{"formula": "Cd3 Mg1 S4", "sg": "P4̄3m, #215", "xc": "HSE06", "theoretical lowest direct bandgap [eV]": 2.699}
{"formula": "Cu3 Ge1 La2", "sg": "Pmm2, #25", "xc": "SOGGA11", "atomic volume [Å³ per atom]": 22.3}
{"formula": "ZrS", "sg": "P4/nmm", "case": "+1.6% biaxial strain in the (110) plane", "xc": "HSE06", "near-Fermi-level density of states (DOS, window half-width ≈ 0.2 eV) [states/eV per atom]": 0.553}
{"formula": "Au6 Fr2 S3 Se1", "sg": "Cm, #8", "xc": "r²SCAN", "remark": "doubtful", "CBM effective mass [m_e]": 0.36}
{"formula": "Al2 C1 Ti6", "sg": "P6̄2m, #189", "xc": "HSE06", "atomic volume [Å³ per atom]": 14.8}
{"formula": "HfZrCuZn", "sg": "P4mm", "xc": "HSE06", "remark": "doubtful: it includes the strain energy of another functional's geometry", "enthalpy of formation [eV per atom]": -0.13}
{"formula": "Hg3 Mg2 Se3 Te3 Zn1", "sg": "Cm, #8", "xc": "r²SCAN", "atomic volume [Å³ per atom]": 30.3}
{"formula": "B1 Ga1 P2", "sg": "P4̄m2, #115", "case": "+2.4% (110) biaxial strain", "xc": "PET-OMat-S (machine-learned potential)", "atomic volume [Å³ per atom]": 16.3}
{"formula": "La1 Pt2 Zn2", "sg": "P4/mmm, #123", "xc": "PBEsol", "near-Fermi-level density of states (DOS, window half-width ≈ 0.2 eV) [states/eV per atom]": 0.472, "polarization-averaged intraband plasma energy [eV]": 5.151, "intraband plasma energy for polarisation parallel to the basal plane [eV]": 5.739, "Drude plasma energy ħω_p along the c axis [eV]": 3.707, "orientationally averaged ρλ figure of merit [10⁻¹⁶ Ω m²]": 12.36, "resistivity–mean free path product in the basal plane [10⁻¹⁶ Ω m²]": 10.10}
{"formula": "Ca1 Cu2 Zn3", "sg": "P6/mmm, #191", "xc": "r²SCAN+SOC", "near-Fermi-level density of states (DOS, window half-width ≈ 0.2 eV) [states/eV per atom]": 0.399}
{"formula": "Ga3 Pt2 Sr1", "sg": "P6/mmm, #191", "xc": "PBEsol", "lowest zone-centre optic mode frequency (negative when imaginary) [cm⁻¹]": 33.17}
{"formula": "Al3 Mo4 Ti1", "sg": "I4/mmm, #139", "case": "lattice fixed to that of TiCu₄Al₃", "xc": "HSE06", "remark": "doubtful: it relaxed to a cell whose proportions differ from the given one's by over 8%; without LO-TO splitting", "highest optical phonon frequency at Γ [cm⁻¹]": 398}
{"formula": "marcasite iron disulfide", "xc": "PET-OMAD-S (machine-learned potential)", "G_VRH [GPa]": 126.6, "VRH Young's modulus [GPa]": 301.7, "Voigt-Reuss-Hill Poisson ratio ν_VRH": 0.192, "longitudinal wave speed cL in a polycrystal [km/s]": 8.060, "polycrystalline shear wave velocity [km/s]": 4.977, "Debye temperature (elastic) [K]": 695.2, "measured": "FeS2 (Pa-3): Poisson's ratio = 0.16 (295 K, Voigt-Reuss-Hill average of measured elastic constants), transverse speed of sound = 5.006 km/s (295 K, Voigt-Reuss-Hill average of measured elastic constants); FeS2 (pyrite, Pa-3): shear modulus = 132.5 GPa (isotropic polycrystalline average), Young's modulus = 286.8 GPa (298 K, average value), longitudinal speed of sound = 8.1 km/s (isotropic polycrystalline average), Debye temperature = 645 K (calorimetric)"}
{"formula": "Mo4 Sc1 Zr1", "sg": "F4̄3m, #216", "xc": "HSE06", "remark": "without LO-TO splitting", "highest optical phonon frequency at Γ [cm⁻¹]": 313}
{"formula": "Al2 Se1 Te3 Zn1", "sg": "P1, #1", "xc": "PBEsol", "remark": "without LO-TO splitting", "highest optical phonon frequency at Γ [cm⁻¹]": 343}
{"formula": "CaGa2O4", "sg": "P21/m", "case": "on the lattice of CaAl2O4", "xc": "PBEsol", "remark": "without LO-TO splitting", "highest optical phonon frequency at Γ [cm⁻¹]": 780}
{"formula": "Al2 Cu1 Ni1 Pt2", "sg": "R3m, #160", "case": "+4.5% [11̄00]/[112̄0] shear strain", "xc": "PBEsol+DMFT", "theoretical band gap [eV]": 0.00}
{"formula": "Ba1 Ca1 O2", "sg": "P4/mmm, #123", "xc": "HSE06", "atomic volume [Å³ per atom]": 18.0}
{"formula": "Cs2CaCdBi2", "sg": "P-4m2", "xc": "HSE06", "theoretical band gap [eV]": 0.71}
{"formula": "Gd3Pd2Rh4In3", "sg": "Imm2", "xc": "HSE06", "theoretical band gap [eV]": 0.00}
{"formula": "Cu1 Ga1 Hf2", "sg": "Fm3̄m, #225", "xc": "HSE06", "remark": "doubtful", "average Fermi velocity [10⁵ m/s]": 3.331}
{"formula": "F1 H4 K5", "sg": "C2/m, #12", "xc": "r²SCAN", "atomic volume [Å³ per atom]": 21.6}
{"formula": "B2 Ga1 P3", "sg": "P3m1, #156", "case": "+0.8% (0001) biaxial strain", "xc": "TM", "atomic volume [Å³ per atom]": 14.3}
{"formula": "Ba1 Br5 Cl1 Pb2", "sg": "Cm, #8", "xc": "PBEsol", "bulk modulus B [GPa]": 20}